Q: What does r2SCAN+D3(BJ) give for In2SeS (space group P-6m2) (+2% biaxial strain in the (0001) plane)?
A: The lattice parameter a is 4.025 Å, the length of lattice vector c is 16.39 Å, the mass per unit volume is 4.920 g/cm³, the average distance from each atom to its closest neighbor is 2.602 Å, the shortest Se nearest-neighbour distance is 2.643 Å and the maximum first-shell bond length around selenium is 2.643 Å.

Task: estimate the LDA result for AlIn6As4Sb3 (space group Imm2) (-1% isotropic strain within the (001) plane).
Answer: lattice parameter a 4.326 Å, lattice parameter b 4.340 Å, length of lattice vector c 43.34 Å, mass per unit volume 5.636 g/cm³, average distance from each atom to its closest neighbor 2.637 Å and shortest In nearest-neighbour distance 2.622 Å

Q: What does PBEsol give for ordered PbHf0.5Ti0.5O3 (space group P4/mmm) (pressure: 1.5 GPa)?
A: The lattice parameter a is 4.024 Å, the length of lattice vector c is 7.964 Å, the mass per unit volume is 9.486 g/cm³, the average distance from each atom to its closest neighbor is 2.132 Å, the shortest Pb nearest-neighbour distance is 2.766 Å and the maximum first-shell bond length around lead is 2.897 Å.

Task: estimate the PBEsol result for FeCo4 (space group C2/m) (+2% uniaxial strain along [100]).
Answer: lattice parameter a 8.305 Å, lattice parameter b 2.463 Å, length of lattice vector c 6.042 Å, mass per unit volume 9.080 g/cm³, average distance from each atom to its closest neighbor 2.430 Å and shortest Fe nearest-neighbour distance 2.463 Å

Q: What does PBE give for GaInZn4O7 (space group P6_3/mmc)?
A: The lattice parameter a is 3.325 Å, the length of lattice vector c is 33.30 Å, the mass per unit volume is 5.814 g/cm³, the average distance from each atom to its closest neighbor is 1.997 Å, the shortest O nearest-neighbour distance is 1.920 Å and the maximum first-shell bond length around oxygen is 2.212 Å.
Experimentally, GaInZn4O7 (P63/mmc) has a = 3.285, c = 32.906 Å (single crystal, single-crystal XRD).

Q: What does PBEsol give for VHfO4 (space group Pc) (+2% isotropic strain within the (001) plane)?
A: The lattice parameter a is 4.987 Å, the lattice parameter b is 4.949 Å, the length of lattice vector c is 5.209 Å, the mass per unit volume is 7.637 g/cm³, the average distance from each atom to its closest neighbor is 1.913 Å and the shortest V nearest-neighbour distance is 1.827 Å.

Task: estimate the PBEsol result for a two-dimensional crystal of CoCl2.
Answer: lattice parameter a 3.404 Å, average distance from each atom to its closest neighbor 2.382 Å and thickness between the outermost atoms 2.692 Å

Q: What does PBE give for ordered ZnZr0.5Ti0.5O3 (space group R3)?
A: The lattice parameter a is 5.278 Å, the length of lattice vector c is 14.12 Å, the mass per unit volume is 5.348 g/cm³ and the average distance from each atom to its closest neighbor is 1.981 Å.

Task: estimate the PBEsol result for AlScLa2O6 (space group P4/mmm).
Answer: lattice parameter a 3.925 Å, length of lattice vector c 7.720 Å, mass per unit volume 6.222 g/cm³ and average distance from each atom to its closest neighbor 2.067 Å

Q: What does PBE+D3(BJ) give for AlB5N6 (space group P-62m) (pressure: 1 GPa)?
A: The lattice parameter a is 4.523 Å, the length of lattice vector c is 6.250 Å, the mass per unit volume is 2.476 g/cm³, the average distance from each atom to its closest neighbor is 1.485 Å, the shortest B nearest-neighbour distance is 1.411 Å and the maximum first-shell bond length around boron is 1.509 Å.

Q: What does PBEsol give for PbCs2O3 (space group Cmc2_1) (pressure: 4 GPa)?
A: The lattice parameter a is 10.96 Å, the lattice parameter b is 7.547 Å, the length of lattice vector c is 5.939 Å, the mass per unit volume is 7.047 g/cm³, the average distance from each atom to its closest neighbor is 2.337 Å and the shortest Cs nearest-neighbour distance is 2.814 Å.
In experiments on PbCs2O3 (Cmc21), a = 11.32, b = 7.84, c = 6.05 Å (on the paper's own axes).

Task: estimate the PBE result for Al2In2Sr (space group Imm2).
Answer: lattice parameter a 4.635 Å, lattice parameter b 4.796 Å, length of lattice vector c 11.70 Å, mass per unit volume 4.739 g/cm³ and average distance from each atom to its closest neighbor 2.905 Å

Q: What does PBE give for PtCoFe2 (space group Amm2) (under uniaxial strain of +1.5% in the [001] direction)?
A: The lattice parameter a is 7.120 Å, the lattice parameter b is 3.798 Å, the length of lattice vector c is 11.37 Å, the mass per unit volume is 11.85 g/cm³, the average distance from each atom to its closest neighbor is 2.542 Å and the shortest Co nearest-neighbour distance is 2.489 Å.

Task: estimate the PBEsol result for HfSnSi2O8 (space group Pm).
Answer: lattice parameter a 4.447 Å, lattice parameter b 2.965 Å, length of lattice vector c 9.114 Å, mass per unit volume 6.650 g/cm³, average distance from each atom to its closest neighbor 1.862 Å and β (conventional cell) 90.00 °

Q: What does PBE+D3(BJ) give for BiSbSeTe2 (space group C2/m)?
A: The lattice parameter a is 19.84 Å, the lattice parameter b is 4.243 Å, the length of lattice vector c is 7.361 Å, the mass per unit volume is 7.181 g/cm³, the average distance from each atom to its closest neighbor is 3.003 Å and the β (conventional cell) is 97.05 °.

Q: What does PBEsol give for Cr3Si-type PtNb3 (pressure: 6 GPa)?
A: The lattice parameter a is 5.083 Å, the mass per unit volume is 11.98 g/cm³, the average distance from each atom to its closest neighbor is 2.617 Å, the shortest Pt nearest-neighbour distance is 2.842 Å, the maximum first-shell bond length around platinum is 2.842 Å and the volumetric change is -2.509 %.
As measured, PtNb3 (Pm-3n) at ambient pressure has a = 5.155 Å and a density of 11.5 g/cm³.